Ge2ZnO2Cl2 in C2/m / r2SCAN+rVV10 / volume per atom: 17 A^3/atom
AgCd2AlSe4 in Fmm2 / PET-MAD-S 1.6 (machine-learned potential) / volume per atom: 27 A^3/atom
Hf2SSeTe2 in Pmm2 / BEEF-vdW / volume per atom: 30 A^3/atom
Pd8InSn2 in C2/m / hybrid DFT (HSE06) / volume per atom: 16 A^3/atom
Ag2SiS3 in P21/c, +3% uniaxial strain along [010] / DFT (r2SCAN) / volume per atom: 22 A^3/atom
ordered Ta2.5Nb2.5Mn in Pmm2, Pmm2 order with 34% unlike pairs / DFT-PBEsol / volume per atom: 16 A^3/atom
PtAlIn in P4/nmm, +0.75% uniaxial strain along [100] / SevenNet-0 (machine-learned potential) / volume per atom: 20 A^3/atom
HfWSe2Te2 in P3m1, at 1.5 GPa / r2SCAN+rVV10 / volume per atom: 24 A^3/atom
Pd3Au2Ga2 in C2/m, -3% uniaxial strain along [001] / DFT-PBEsol (remark: doubtful: the cells may differ in a second way, such as a distortion that only some of them made, so their differences needn't come from the stated change) / volume per atom: 16 A^3/atom
ordered IrNiGe1.5Si0.5 in Pm, +3% biaxial strain in the (010) plane / DFT-PBEsol / volume per atom: 14 A^3/atom
ordered Hf3Ge0.5Si0.5 in Pm-3 / hybrid DFT (HSE06) / volume per atom: 20 A^3/atom
ordered CdSe0.5S0.25Te0.25 in P1, P1 order with 60% unlike pairs / PET-OMat-S (machine-learned potential) / volume per atom: 30 A^3/atom
zirconium oxide in Pbca / rigid-ion Morse (force field) / volume per atom: 13 A^3/atom [observed: ZrO2 (P21/c): volume 11.74 Å³/atom (diffraction)]
CaLa2Zn6 in P6/mmm, -0.75% uniaxial strain along [0001] / PET-OMat-S (machine-learned potential) / volume per atom: 23 A^3/atom
LuAlH6 in R-3m, at 2 GPa / optPBE-vdW / volume per atom: 8 A^3/atom
Li2MgBr4 in Cmmm / hybrid DFT (HSE06) / volume per atom: 24 A^3/atom
SbTeSe4 in C2/c / r2SCAN+D3(BJ) / volume per atom: 27 A^3/atom
Rb2TeBr2Cl2I2 in C2/m, -4.5% uniaxial strain along [010] / DFT-PBEsol / volume per atom: 36 A^3/atom
C14 Laves phase URe2, +3% uniaxial strain along [0001] / DFT (r2SCAN) / volume per atom: 18 A^3/atom [observed: unstrained URe2 (P63/mmc): volume 18.24 Å³/atom (diffraction)]
SrB2PbO6 in R-3, -1.5% biaxial strain in the (0001) plane / MACE-MPA-0 (machine-learned potential) / volume per atom: 13 A^3/atom
V3W2 in C2/m / PET-OMat-S (machine-learned potential) / volume per atom: 15 A^3/atom
C12H14Cl2N2O8 in P-1, at 1.5 GPa / r2SCAN+D3(BJ) / volume per atom: 9 A^3/atom [observed: C12H14Cl2N2O8 (P-1) at ambient pressure: volume 10.17 Å³/atom (120 K, diffraction)]
V7Mo2 in C2/m / PET-OMat-S (machine-learned potential) / volume per atom: 14 A^3/atom
Nb2CrAg in P4/mmm / revTPSS (remark: doubtful: it relaxed to a cell whose proportions differ from the given one's by over 8%) / volume per atom: 16 A^3/atom